[rVV10] C3H5AuIN (#11): E_form = -0.1 eV atom⁻¹
[r2SCAN] Mg3As2O8 (#64) (remark: doubtful): direction-averaged hole mass m_h (harmonic mean) = 3.245 m_e
[GLLB-SC] Sn2Ge2SeTe3 (#6): electron effective mass m* = 0.20 m_e
[r2SCAN] PtPdGeSi (#6), -2% uniaxial strain along [001]: volume = 16 Å^3/atom
[HSE06] magnesium vanadium oxide MgV2O4 (#63), spins ferromagnetic: magnetic moment per atom = 0.6 μB per atom
[PET-MAD-S 1.6 (machine-learned potential)] Fr2ZnCdAs2 (P-6m2), +0.5% biaxial strain in the (0001) plane: strain-induced change in total energy = 0.471 meV per atom, mean biaxial stress (tension positive) = 0.437 GPa
[r2SCAN] Ta2Nb2VN5 (P-6m2), +3% biaxial strain in the (0001) plane: electronic DOS in a window of about ±0.2 eV centered on the Fermi energy = 0.085 states/eV per atom, strain-induced change in total energy = 42.84 meV per atom, mean biaxial stress (tension positive) = 20.95 GPa
[HSE06] barium praseodymium ruthenium oxide Ba2PrRuO6 (#123), +3% uniaxial strain along [100]: calculated E_gap = 0.0 eV
[PBEsol+DMFT] manganese gallium silicide Mn2Ga2Si (#164): long-time d-shell moment in the paramagnet (maximum over sites) = 1.456 μB, maximum instantaneous local moment of a d shell = 2.346 μB, mass enhancement m*/m = 3.194
[r2SCAN] Au2NiSn (P4/mmm): electronic DOS in a window of about ±0.2 eV centered on the Fermi energy = 0.563 states/eV per atom
[r2SCAN] MnPt2Al intermetallic (#65) (remark: not the ground state): min. optical phonon freq. at Γ (imag. as negative) = 28.30 1/cm
[MACE-MPA-0 (machine-learned potential)] titanium manganese sulfide TiMnS8 (#89): volume = 19 Å^3/atom
[PBEsol] TiTaNiAl5 (P2): calculated E_gap = 0.0 eV
[LDA] zirconium vanadium cobalt germanide ZrV3Co4Ge4 (#6): calculated E_gap = 0.0 eV
[rev-vdW-DF2] Hg4Zn4S7Se (#156): E_form = -0.5 eV atom⁻¹
[HSE12s] rubidium copper arsenide Rb5CuAs2 (#166): calculated E_gap = 1.1 eV
[r2SCAN] permingeatite (Cu3SbSe4), +2% uniaxial strain along [001], other dimensions held: calculated E_gap = 0.0 eV; vs observed: unstrained Cu3SbSe4 (I-42m): band gap = 0.31 eV
[r2SCAN] BiOI, 2D slab: mean nearest-neighbour (NN) spacing = 2.695 Å, out-of-plane distance between the outermost atoms = 6.178 Å, cell parameter a = 4.005 Å, average distance from the I site to its 8 nearest neighbors = 3.536 Å
[evGW@r²SCAN] barium titanium oxide BaTi2O5 (#62), -0.75% biaxial strain in the (100) plane: calculated minimum vertical band gap = 5.783 eV
[r²SCAN+rVV10] titanium manganese telluride TiMnTe4 (#12), -1.6% biaxial strain in the (100) plane: first-shell Mn bond distance (max.) = 2.738 Å, strain component in the direction normal to (100) = 2.269 %
[rev-vdW-DF2] In3Ga3S2Te4 (#8): direction-averaged hole mass m_h (harmonic mean) = 0.599 m_e
[evGW0@r²SCAN] SiO2 (#1): calculated E_gap = 9.6 eV; vs observed: SiO2 (phase not stated): band gap = 9.0 eV (indirect)
[LDA] RuIrNi4Al2C (#123), +2.4% uniaxial strain along [110]: electronic DOS in a window of about ±0.4 eV centered on the Fermi energy = 0.650 states/eV per atom
[EV93] In2Ga2SSe3 (Pm), -1.2% biaxial strain in the (001) plane: calculated minimum vertical band gap = 1.502 eV
[QSGW] Ag5S2Cl (C2/m): calculated E_gap = 2.4 eV
[PBEsol] CrPt intermetallic (#51), -2% biaxial strain in the (001) plane: electronic DOS in a window of about ±0.4 eV centered on the Fermi energy = 0.807 states/eV per atom, max. atomic spin moment m_s = 1.248 μB, strain-induced change in total energy = 17.77 meV per atom, mean biaxial stress (tension positive) = -11.19 GPa; vs observed: unstrained CrPt (P4/mmm): ordered moment = 2.24 μB (for Cr, neutron diffraction)
[PBEsol] Fe2Co3MnNi2 (Cmmm) (remark: not the ground state): magnetic moment per atom = 1.3 μB per atom
[AM05] hafnium aluminum nitride Hf2AlN (#160): electronic DOS in a window of about ±0.2 eV centered on the Fermi energy = 0.359 states/eV per atom, Fermi velocity averaged over the Fermi surface = 5.004 10⁵ m/s
[HSE06] magnesium cadmium oxide Mg3CdO4 (#65): volume = 10 Å^3/atom
[r2SCAN] inverse Heusler Fe2CoGe, -2% biaxial strain in the (110) plane: magnetic moment per atom = 1.4 μB per atom; vs observed: unstrained Fe2CoGe (F-43m): saturation moment per atom = 1.25 μB (polycrystal, 5 K, SQUID magnetometry at 5 T)
[PBEsol+DMFT] VSb3S8 (#166): long-time d-shell moment in the paramagnet (maximum over sites) = 1.659 μB, maximum instantaneous local moment of a d shell = 2.305 μB
[PBEsol+SOC] body-centered cubic Nb, -3% uniaxial strain along [001], other dimensions held: electronic DOS in a window of about ±0.2 eV centered on the Fermi energy = 1.497 states/eV per atom, Fermi velocity averaged over the Fermi surface = 5.612 10⁵ m/s, strain-induced change in total energy = 13.85 meV per atom, stress along the uniaxial loading direction (positive for tension) = -8.456 GPa